1. Ta3W2AuSb (I4/mmm): DFT-r2SCAN volume per atom 19.1 A^3/atom
2. NiB (Cmcm): DFT-r2SCAN volume per atom 7.9 A^3/atom [experimental value: volume 8.02 Å³/atom (diffraction)]
3. cubic zirconium monocarbide: DFT (LDA) volume per atom 12.5 A^3/atom [experimental value: volume 12.98 Å³/atom (298 K, diffraction)]
4. SrTa2Ru3 (P4/mmm): DFT-r2SCAN volume per atom 18.1 A^3/atom
5. TmTi31C32 (Cm): DFT-r2SCAN volume per atom 10.4 A^3/atom
6. Tl2Ti5O11 (P21/m): r2SCAN+U volume per atom 17.5 A^3/atom
7. CsIr(SO4)2 (P-1): DFT-HSE06 volume per atom 15.2 A^3/atom
8. HfZrGeO6 (P321): DFT-r2SCAN volume per atom 11.4 A^3/atom
9. Ir2Pt2Zn (R-3m): DFT (LDA) volume per atom 14.0 A^3/atom
10. Ba2HgO3 (R-3m): DFT-r2SCAN volume per atom 22.7 A^3/atom
11. ordered Hf0.4Zr0.6Ge (R-3m): DFT-r2SCAN volume per atom 20.2 A^3/atom
12. Zn15Ni13Mn2O30(OH)2 (Cm): r2SCAN+U volume per atom 9.5 A^3/atom
13. TiTaC (P-1): DFT-PBEsol volume per atom 13.2 A^3/atom
14. K2MgSe2 (Ibam): r2SCAN+rVV10 volume per atom 30.3 A^3/atom
15. CaCoGe (P4/nmm): DFT-r2SCAN volume per atom 19.1 A^3/atom
16. Hf3VC3N (I4132): DFT-r2SCAN volume per atom 11.5 A^3/atom